{"formula": "GeNbTe4", "sg": "Cmc21", "xc": "r2SCAN+rVV10", "EFG tensor eigenvalue Vzz for Ge [×10²¹ V/m²]": -10.3, "EFG asymmetry (Ge)": 0.41, "magnitude of the Ge quadrupole coupling constant [MHz]": 48.7, "highest nuclear quadrupole resonance frequency of germanium [MHz]": 8.00, "EFG tensor eigenvalue Vzz for Nb [×10²¹ V/m²]": -4.22, "EFG asymmetry (Nb)": 0.19}
{"formula": "TmSCl", "sg": "Pmmn", "xc": "r2SCAN+rVV10", "⟨q_Bader⟩(Tm) [e]": 2.04, "⟨q_Bader⟩(S) [e]": -1.31, "⟨q_Bader⟩(Cl) [e]": -0.73}
{"formula": "scandium gallium oxide Sc3GaO", "sg": "Cmcm", "xc": "r2SCAN meta-GGA", "plasma frequency [eV]": 3.24, "root mean square (RMS) electron velocity on the Fermi surface [×10⁵ m/s]": 3.26, "resistivity–mean free path product (ρλ) [×10⁻¹⁶ Ω m²]": 17.0, "min. plasma freq. [eV]": 1.82, "highest plasma frequency ωp in any direction [eV]": 4.88, "resistivity–mean free path product along the best axis [×10⁻¹⁶ Ω m²]": 8.51}
{"formula": "C28H28Cu2I2N6S2", "sg": "P-1", "xc": "r2SCAN+rVV10", "first-neighbor distance r(H–C) [Å]": 1.08, "first-neighbor distance r(N–C) [Å]": 1.16, "closest C–C contact distance [Å]": 1.38, "first-neighbor distance r(C–S) [Å]": 1.74, "first-neighbor distance r(N–Cu) [Å]": 1.95, "first-neighbor distance r(Cu–I) [Å]": 2.64}
{"formula": "CsNaNpBr5", "sg": "C2/c", "xc": "r2SCAN+U", "calculated Eg [eV]": 2.69}
{"formula": "Ru2IrGa4 intermetallic", "sg": "I4/mmm", "xc": "r2SCAN meta-GGA", "interband contribution to ε2 at 3 eV": 11, "interband contribution to ε2 at 5 eV": 6.2}
{"formula": "OsSbAs", "sg": "Pmn21", "xc": "r2SCAN meta-GGA", "cell volume per atom [Å^3/atom]": 19.3}
{"formula": "nickel palladium vanadium selenide NiPdVSe4", "sg": "Imma", "xc": "r2SCAN meta-GGA", "net magnetization [Bohr magnetons per atom]": 0.24}
{"formula": "niobium manganese boride Nb3Mn4B7", "sg": "Cmcm", "xc": "r2SCAN meta-GGA", "mean Nb Bader volume [Å³]": 11.9, "mean Mn Bader volume [Å³]": 9.7, "mean B Bader volume [Å³]": 8.6}
{"formula": "calcium zinc bismuth antimonide Ca2ZnBiSb", "sg": "Pmmn", "xc": "HSE06 hybrid DFT", "calculated minimum direct band gap [eV]": 0.30, "calculated band gap including spin-orbit coupling [eV]": 0.17, "calculated lowest direct energy gap with spin–orbit effects [eV]": 0.26}
{"formula": "radium silver fluoride Ra2AgF8", "sg": "Immm", "xc": "r2SCAN meta-GGA", "⟨q_Bader⟩(Ag) [e]": 1.55, "⟨q_Bader⟩(Ra) [e]": 1.78, "⟨q_Bader⟩(F) [e]": -0.64}
{"formula": "Na3PmDy2Te6", "sg": "C2/m", "xc": "r2SCAN+rVV10", "first-neighbor distance r(Dy–Te) [Å]": 3.08, "first-neighbor distance r(Pm–Te) [Å]": 3.14, "first-neighbor distance r(Na–Te) [Å]": 3.18}
{"formula": "Sc4Pd2AuZn intermetallic", "sg": "R-3m", "xc": "r2SCAN meta-GGA", "⟨q_Bader⟩(Sc) [e]": 1.58, "⟨q_Bader⟩(Pd) [e]": -1.72, "⟨q_Bader⟩(Au) [e]": -1.85, "⟨q_Bader⟩(Zn) [e]": -1.05}
{"formula": "Cs2EuTa6Cl18", "sg": "R-3", "xc": "r2SCAN+rVV10", "first-neighbor distance r(Ta–Cl) [Å]": 2.46, "first-neighbor distance r(Eu–Cl) [Å]": 2.85, "first-neighbor distance r(Cs–Cl) [Å]": 3.48}
{"formula": "Rb2H2Cl3F", "sg": "Fmm2", "xc": "r2SCAN shifted to the HSE06 gap", "absorption threshold for vertical transitions at α = 1 μm⁻¹ [eV]": 6.44, "calculated onset energy in excess of the band gap Eg [eV]": 0.28, "absorption threshold for vertical transitions at α = 10 μm⁻¹ [eV]": 7.54, "direct-transition absorption coefficient α(589 nm) [per μm]": 0.00, "ideal PCE at 0.5 μm absorber thickness (direct transitions only) [%]": 0.0}
{"formula": "Cs2AgBaCl5", "sg": "Cmc21", "xc": "HSE06 hybrid DFT", "calculated Eg [eV]": 4.51}
{"formula": "terbium aluminum silicide TbAl2Si2", "sg": "P-3m1", "experiment": "volume = 20.00 Å³/atom (diffraction)", "xc": "r2SCAN meta-GGA", "cell volume per atom [Å^3/atom]": 20.0}
{"formula": "lanthanum hafnium boride LaHfB4", "sg": "P6/mmm", "xc": "r2SCAN meta-GGA", "EFG tensor eigenvalue Vzz for La [×10²¹ V/m²]": -25.9, "EFG asymmetry (La)": 0.00, "magnitude of the La quadrupole coupling constant [MHz]": 129, "highest nuclear quadrupole resonance frequency of lanthanum [MHz]": 27.6, "EFG tensor eigenvalue Vzz for Hf [×10²¹ V/m²]": 9.84, "EFG asymmetry (Hf)": 0.00}
{"formula": "Cu2PdAl", "sg": "F-43m", "xc": "r2SCAN meta-GGA", "Cu 3d PDOS at EF (states/eV/Cu atom)": 0.10, "Pd 4d PDOS at EF (states/eV/Pd atom)": 0.21, "Al 3p PDOS at EF (states/eV/Al atom)": 0.45}
{"formula": "Ru2InSn intermetallic", "sg": "Fm-3m", "xc": "r2SCAN meta-GGA", "λ at the reflectance dip [nm]": 460, "reflectance at the dip minimum [%]": 38}
{"formula": "Cu5Zn7 intermetallic", "sg": "C2/m", "xc": "r2SCAN meta-GGA", "⟨q_Bader⟩(Cu) [e]": -0.14, "⟨q_Bader⟩(Zn) [e]": 0.10}
{"formula": "barium palladium antimonide Ba2Pd6Sb", "sg": "C2/m", "xc": "r2SCAN meta-GGA", "mean Ba Bader volume [Å³]": 23.7, "mean Pd Bader volume [Å³]": 20.4, "mean Sb Bader volume [Å³]": 22.3}
{"formula": "AuSb3S", "sg": "P21/m", "xc": "r2SCAN+rVV10", "⟨q_Bader⟩(Au) [e]": -0.79, "⟨q_Bader⟩(Sb) [e]": 0.53, "⟨q_Bader⟩(S) [e]": -0.81}
{"formula": "strontium calcium cadmium bromide SrCaCdBr6", "sg": "P-31c", "xc": "r2SCAN+rVV10", "⟨q_Bader⟩(Sr) [e]": 1.61, "⟨q_Bader⟩(Ca) [e]": 1.57, "⟨q_Bader⟩(Cd) [e]": 1.11, "⟨q_Bader⟩(Br) [e]": -0.72}
{"formula": "Ca3Ni4P4", "sg": "Immm", "xc": "r2SCAN meta-GGA", "D(EF) [per eV per atom]": 0.56}
{"formula": "BaMgSn intermetallic", "sg": "P4/nmm", "xc": "r2SCAN meta-GGA", "plasma frequency [eV]": 1.22, "root mean square (RMS) electron velocity on the Fermi surface [×10⁵ m/s]": 4.70, "resistivity–mean free path product (ρλ) [×10⁻¹⁶ Ω m²]": 167, "min. plasma freq. [eV]": 0.68, "highest plasma frequency ωp in any direction [eV]": 1.41, "resistivity–mean free path product along the best axis [×10⁻¹⁶ Ω m²]": 131}
{"formula": "C16H14", "sg": "P21", "xc": "r2SCAN+rVV10", "⟨q_Bader⟩(C) [e]": -0.05, "⟨q_Bader⟩(H) [e]": 0.05}
{"formula": "B2SO6", "sg": "Ibam", "xc": "r2SCAN meta-GGA", "dE_g/dP [meV/GPa]": 44.3, "calculated ∂Eg/∂(ln V) [eV]": -3.42, "calculated rate of change of the minimum vertical gap with the natural logarithm of volume [eV]": -3.42, "bulk modulus (K) [GPa]": 77.1}
{"formula": "BaZnInSn2 intermetallic", "sg": "I-4m2", "xc": "r2SCAN meta-GGA", "interband contribution to ε2 at 3 eV": 15, "interband contribution to ε2 at 5 eV": 4.6}
{"formula": "yttrium cobalt indium carbide Y2Co2In2C", "sg": "C2/m", "xc": "r2SCAN meta-GGA", "bulk modulus B [GPa]": 84}
{"formula": "manganese fluoride Mn3F10", "sg": "P-1", "xc": "r2SCAN+U", "conduction-band density-of-states effective mass [m_e]": 4.7, "effective DOS Nc (T = 300 K) [per cm³]": 2.5e+20, "energy separation to the next conduction band of the same spin [eV]": 0.27, "effective hole mass [m_e]": 0.77, "mh* (DOS) [m_e]": 1.3, "valence-band effective DOS at 300 K [per cm³]": 3.9e+19}
{"formula": "silver indium fluoride AgIn4F12", "sg": "I4/mmm", "xc": "r2SCAN meta-GGA", "first-neighbor distance r(In–F) [Å]": 2.09, "first-neighbor distance r(Ag–F) [Å]": 2.61}